We ran mTASK on In3GaAs3Sb (Pmm2) and found that its calculated energy band gap is 0.18 eV.

We ran MACE-MPA-0 (machine-learned potential) on InAl2BAs4 (P3m1) and found that its lowest zone-center optical phonon frequency (negative if imaginary) is 40.86 cm⁻¹.

When tetragonal Zr4TiGa (P4/mmm, no. 123) is calculated with PET-OMat-S (machine-learned potential), the V/N is 20.9 Å^3/atom.

We ran GGA-PBEsol on hexagonal ZrAuAl (P6_3mc, no. 186) and found that its B_0 is 130 GPa.

When rhombohedral Hg2Be3S3Te2 (R3m, no. 160) is calculated with LDA (remark: doubtful: it includes the strain energy of another functional's geometry), the enthalpy of formation is -0.40 eV per atom.

We ran PET-OMat-S (machine-learned potential) on InAlAsSb (R3m) and found that its lowest zone-center optical phonon frequency (negative if imaginary) is 31.42 cm⁻¹.

We ran HSE06 on rhombohedral GaSnO2 (R-3m, no. 166) (remark: doubtful: it includes the strain energy of another functional's geometry) and found that its enthalpy of formation is -1.38 eV per atom.

We ran GGA-PBEsol on monoclinic Sr2Sc2O5 (C2/m, no. 12) and found that its transverse sound velocity v_t of the polycrystalline aggregate is 3.173 km s⁻¹ and its Debye temperature from elastic constants is 431.9 K.

When monoclinic ordered Mo0.25W0.75 (P2/m, no. 10) (keeping the TiW3 lattice) is calculated with PBEsol+DMFT, the largest lasting magnetic moment of any d shell in the paramagnetic regime is 0.027 μB, the maximum equal-time d-shell moment is 1.719 μB and the quasiparticle mass enhancement factor m*/m_b is 1.025.

When cubic RbSrIrH6 (F-43m, no. 216) is calculated with GGA-PBEsol, the average electron effective mass is 0.67 m₀.

When rhombohedral Al4BAs4Sb (R3m, no. 160) is calculated with SevenNet-0 (machine-learned potential), the elastic modulus C44 is 23.39 GPa, the ν_H is 0.315, the H_V (empirical estimate) is 4.208 GPa, the v_L (polycrystal) is 5.100 km s⁻¹, the transverse sound velocity v_t of the polycrystalline aggregate is 2.649 km s⁻¹ and the Debye temperature from elastic constants is 312.2 K.

When hexagonal W5TiN6 (P-6m2, no. 187) is calculated with r²SCAN, the V/N is 10.1 Å^3/atom.

We ran HSE06 on tetragonal Li2In (I4/mmm, no. 139) (keeping the Mg2In lattice) and found that its calculated energy band gap is 0.00 eV.

We ran LDA on r-boron nitride (R3m, no. 160) (ε_biax = -1.5% in the (0001) plane) and found that its calculated lowest direct bandgap is 4.698 eV. Experiment gives BN (hexagonal (layered), P63/mmc) a smallest direct gap of 6.42 eV (film, 300 K, photocurrent excitation spectroscopy).

We ran GGA-PBEsol on orthorhombic La2Ni2Sn (Immm, no. 71) (keeping the La2Pd2Sn lattice) and found that its N(E) within ~0.2 eV of E_F is 0.558 states/eV per atom, its intraband plasma frequency ω_p (isotropic average) is 2.571 eV and its mean ρ_0 × λ over crystal directions is 29.14 10⁻¹⁶ Ω m².

We ran GGA-PBEsol on rhombohedral ordered Mg0.2Cd0.8S (R3m, no. 160) (-3.6% (11-20) biaxial strain, out-of-plane dimension fixed) and found that its lowest zone-center optical phonon frequency (negative if imaginary) is 24.02 cm⁻¹.

We ran PET-MAD-S 1.6 (machine-learned potential) on NiAs-type scandium monotelluride (remark: without LO-TO splitting) and found that its highest-frequency Γ mode without LO–TO splitting is 219 cm⁻¹.

When orthorhombic ordered Ge0.25Si0.75O2 (Pmmm, no. 47) is calculated with rigid-ion Morse (force field), the V/N is 8.6 Å^3/atom.

When ScTaO4 (C2/c) is calculated with TASK, the calculated lowest direct bandgap is 4.963 eV.

When rhombohedral InScO2 (R-3m, no. 166) is calculated with SCAN, the N(E) within ~0.2 eV of E_F is 0.233 states/eV per atom and the ⟨v_F⟩ is 3.803 10⁵ m/s.

When Hg7S5Se2 (R3m) (on the lattice of Cd7S5Se2) is calculated with GGA-PBEsol, the mean nearest-neighbour distance is 2.543 Å and the mean bond length between the Hg site and its 4 nearest neighbours is 2.555 Å.

We ran optPBE-vdW on hexagonal aluminum monosulfide (P6_3/mmc, no. 194) (pressure: 3 GPa) and found that its V/N is 20.8 Å^3/atom.

When zinc-blende boron arsenide (ε_biax = -1% in the (110) plane) is calculated with HSE06, the lowest zone-center optical phonon frequency (negative if imaginary) is 726.4 cm⁻¹.

We ran PET-OMat-S (machine-learned potential) on trigonal WHfZrO6 (P312, no. 149) and found that its lowest zone-center optical phonon frequency (negative if imaginary) is 52.48 cm⁻¹.